First-principles data

With r2SCAN, we obtain for InGa4P2As3 (R3m) (remark: without LO-TO splitting) a highest-frequency Γ mode without LO–TO splitting of 374 cm-1.

With PBEsol, we obtain for MgAl2SeSTe2 (P1, No. 1) (remark: without LO-TO splitting) a highest-frequency Γ mode without LO–TO splitting of 400 cm-1.

With PET-OMAD-S (machine-learned potential), we obtain for CsRb3K2As2 (P3m1, No. 156) (at p = 3 GPa) (remark: without LO-TO splitting) a highest-frequency Γ mode without LO–TO splitting of 165 cm-1.

With PET-OMat-S (machine-learned potential), we obtain for Mg2CdHgZn2Te6 (P2) (remark: without LO-TO splitting) a highest-frequency Γ mode without LO–TO splitting of 254 cm-1.

With rVV10, we obtain for MgSnS3 (R-3, No. 148) (remark: without LO-TO splitting) a highest-frequency Γ mode without LO–TO splitting of 333 cm-1.

Calculations on TaNiGa (I4mm, No. 107) with r2SCAN (remark: without LO-TO splitting) yield a highest-frequency Γ mode without LO–TO splitting of 230 cm-1.

With MACE-MPA-0 (machine-learned potential), we obtain for In3As2 (P-3m1, No. 164) (remark: doubtful: it relaxed to a cell whose proportions differ from the given one's by over 8%; without LO-TO splitting) a highest-frequency Γ mode without LO–TO splitting of 147 cm-1.

With rVV10, we obtain for 3R-MoSe2 (uniaxial strain ∥ [1-100]: +1%) (remark: without LO-TO splitting) a highest-frequency Γ mode without LO–TO splitting of 326 cm-1. When MoSe2 (bilayer, P63/mmc) is measured, the highest zone-centre phonon is 354 cm⁻¹ (few layers, 2 layers, 4 K, near-resonant Raman).

With GFN1-xTB (tight binding), we obtain for GaAlP2 (R-3m, No. 166) ((0001) biaxial strain, ε = +3%) (remark: without LO-TO splitting) a highest-frequency Γ mode without LO–TO splitting of 405 cm-1.

With AM05, we obtain for BaMg3La2 (P4/mmm, No. 123) (uniaxial strain ∥ [110]: -4.5%) (remark: without LO-TO splitting) a highest-frequency Γ mode without LO–TO splitting of 220 cm-1.

With SevenNet-0 (machine-learned potential), we obtain for Co3Al2Si (P4/mmm, No. 123) (remark: without LO-TO splitting) a highest-frequency Γ mode without LO–TO splitting of 363 cm-1.

With HSE06, we obtain for In2AlGaS4 (I-42m, No. 121) (remark: without LO-TO splitting) a highest-frequency Γ mode without LO–TO splitting of 459 cm-1.

With r2SCAN, we obtain for K3Ag3As2 (R-3m) (remark: without LO-TO splitting) a highest-frequency Γ mode without LO–TO splitting of 237 cm-1.

Calculations on NiPd3In2 (P-3m1, No. 164) with HISS (remark: without LO-TO splitting) yield a highest-frequency Γ mode without LO–TO splitting of 199 cm-1.

With r2SCAN, we obtain for Ag2GeTe3 (Imm2, No. 44) (remark: without LO-TO splitting) a highest-frequency Γ mode without LO–TO splitting of 225 cm-1.

Calculations on CoPtSe4 (P2/m, No. 10) (uniaxial strain ∥ [010]: +1.5%) with r²SCAN+rVV10 (remark: without LO-TO splitting) yield a highest-frequency Γ mode without LO–TO splitting of 282 cm-1.

Calculations on NiAlGe (F-43m, No. 216) (uniaxial strain ∥ [110]: +0.8%) with HSEsol (remark: without LO-TO splitting) yield a highest-frequency Γ mode without LO–TO splitting of 302 cm-1.

Calculations on C15 NbCr2 (Fd-3m, No. 227) ((001) biaxial strain, ε = +1%) with HSE06 (remark: without LO-TO splitting) yield a highest-frequency Γ mode without LO–TO splitting of 417 cm-1.

Calculations on AlAs (P4_2/mnm, No. 136) with PBEsol (remark: without LO-TO splitting) yield a highest-frequency Γ mode without LO–TO splitting of 374 cm-1. Experimentally, AlAs (zinc blende, F-43m) has a highest zone-centre phonon of 363 cm⁻¹ (Raman).

Calculations on Hf2SnSiO8 (Cmm2) (on the lattice of Hf2SnTiO8) with PET-OMat-S (machine-learned potential) (remark: without LO-TO splitting) yield a highest-frequency Γ mode without LO–TO splitting of 715 cm-1.

Calculations on L12 Pt3In (Pm-3m) (+2.25% uniaxial strain along [111]) with HSE06 (remark: without LO-TO splitting) yield a highest-frequency Γ mode without LO–TO splitting of 184 cm-1.

With EAM (force field), we obtain for B19 TiPt (Pmma, No. 51) ((001) biaxial strain, ε = +1%) (remark: without LO-TO splitting) a highest-frequency Γ mode without LO–TO splitting of 246 cm-1.

Calculations on CeMg2Si2-type BaPd2As2 with vdW-DF2 (remark: without LO-TO splitting) yield a highest-frequency Γ mode without LO–TO splitting of 175 cm-1.

Calculations on Sr2N2H (C2/c) with HSE06 (remark: without LO-TO splitting) yield a highest-frequency Γ mode without LO–TO splitting of 1308 cm-1.